ordered BiSbTe1.25Se1.75 in P2/m
functional: PBE+D3(BJ)
ΔH_f: -0.27 eV/atom

ordered MoTe0.25S0.75Se, free-standing 2D crystal
functional: LDA
remark: doubtful
CBM depth below vacuum: 4.05 eV

ordered In0.75Ga0.25P0.25Sb0.75 in Pmm2
functional: GGA-PBEsol
lattice parameter along the a axis: 4.420 Å
unit cell dimension b: 4.428 Å
cell length c: 12.52 Å

ordered Cs0.5K0.5HF2 in I422
functional: GGA-PBE
harmonic average of the effective mass of holes over crystal directions: 2.987 m₀

WC-type molybdenum mononitride(11-20) slab in P-6m2, 4.3 Å thick film
functional: GGA-PBEsol
work function φ: 4.01 eV
measured: MoN (phase not stated): work function = 5.33 eV (capacitor top electrode material)

CsKSnCl6(110) slab in F-43m, 7.4 Å thick film
functional: HSE06@PBE
calculated band gap E_g: 4.07 eV

PdNiGe2 in Pmn21, (100) surface, 5.3 Å film
functional: r²SCAN
density of electronic states g(E) within roughly 0.2 eV on either side of the Fermi level: 0.404 states/eV per atom

FeCu3Co4Mn4Ni4 in I4mm
functional: GGA-PBEsol
density of electronic states g(E) within roughly 0.4 eV on either side of the Fermi level: 0.969 states/eV per atom
spin polarization P close to the Fermi level: 4.27 %
max. atomic spin moment m_s: 2.797 Bohr magnetons

Pb3SSe2(001) slab in Immm, 19.2 Å thick film
functional: r²SCAN
valence band maximum below the vacuum level: 4.61 eV

PbScAlSnO6 in R3
functional: r²SCAN
ΔH_f: -2.52 eV/atom

In5P2As3 in R3m, (11-20) surface, 4.3 Å film
functional: rev-vdW-DF2
calculated band gap E_g: 1.61 eV
measured: In5P2As3 (alloy, F-43m): band gap = 0.79 eV (film, 77 K, photoluminescence)

SrCu2O2 in Fddd, Ag substituting for Sr, 1 in 6
functional: GGA-PBE
remark: doubtful
net spin magnetization integrated over the cell: 0.975 Bohr magnetons

ordered In0.5Ga0.5Se in P63mc, free-standing 2D crystal, 3-layer stack
functional: LDA+SOC
calculated minimum direct band gap: 0.661 eV

ordered Sn0.5Ge0.5S0.5Se0.5 in Pmc21
functional: GLLB-SC
CBM effective mass: 0.32 m₀

TaVN2 in P-6m2
functional: GGA-PBE
volume per atom: 9.9 Å3/atom

Al8C3Si2Ge in Cm
functional: SCAN
calculated band gap E_g: 0.00 eV

rock-salt LuBi in Fm-3m, (001) surface, 6.2 Å film
functional: GGA-PBE
surface energy: 0.45 J m⁻²

Nb2CrFe in P4/mmm, (110) surface, 6.5 Å film
functional: GGA-PBEsol
surface energy: 2.75 J m⁻²

TiPN3 in Amm2
functional: GGA-PBEsol
calculated largest gap near E_F: 0.531 eV
calculated occupied-unoccupied gap: 0.531 eV

K2TaBiO6 in Fm-3m, substitutional H on the O site, 1 of 18 replaced
functional: GGA-PBE
lattice parameter along the a axis: 8.315 Å
average distance from the impurity site to the 2 nearest atoms: 2.124 Å
change in average atomic volume: 2.373 %

Sc5InN6 in P-3m1, substitutional Sn on the In site, 1 of 4 replaced
functional: LDA
remark: doubtful
substitution energy E_sub: -0.22 eV

ordered Si0.5Ge2.5N4 in Pm
functional: MACE-MPA-0 (machine-learned potential)
mixing enthalpy with respect to P63/m Si3N4 and P63/m Ge3N4: 7.278 meV/atom

ordered Sr0.5Ca0.5CuO2 in P4/mmm, neutral O vacancy defect, 32 atoms/cell
functional: GGA-PBEsol
maximum host-atom displacement Δr_max: 0.147 Å

α-MoCl3 in C2/m, sheet, 2 layers
functional: rev-vdW-DF2
CBM depth below vacuum: 5.07 eV

ordered Hf0.5Zr0.5O2(110) slab in I41/a, 7.1 Å thick film
functional: HSE06@PBE
calculated band gap E_g: 5.54 eV

zinc-blende aluminum antimonide(110) slab, 17.6 Å thick film
functional: rSCAN
CBM depth below vacuum: 4.18 eV
measured: electron affinity = 3.65 eV (single crystal, (110) face, photoelectric threshold minus gap)

Ti5SnN6 in C2/m, neutral Sn-on-Ti antisite (site 2 of 3), 24-atom cell
functional: GGA-PBE
average outward breathing displacement of the defect's nearest neighbours: 0.015 Å
maximum host-atom displacement Δr_max: 0.157 Å

TiTa2Si6 in C222
functional: MACE-MPA-0 (machine-learned potential)
volume per atom: 14.3 Å3/atom

MnP-type palladium monosilicide(010) slab, 3.5 Å thick film
functional: GGA-PBE
⟨d_NN⟩: 2.352 Å
slab thickness between the outermost nuclei: 1.450 Å
closest atom–atom distance: 2.352 Å

Pt5Ni3Ge2Si6 in Pm, neutral Ni vacancy (site 2 of 3), 32-atom cell, from the pure elements
functional: GGA-PBE
defect formation energy: 1.44 eV

ZnSiN2 in R3m, (11-20) surface, 9.2 Å film
functional: PBEsol+D3(BJ)
calculated minimum direct band gap: 1.123 eV

Ta2NbSi6 in C222, neutral Nb vacancy, 36-atom cell, from the pure elements
functional: PET-OMat-S (machine-learned potential)
defect formation energy: 3.99 eV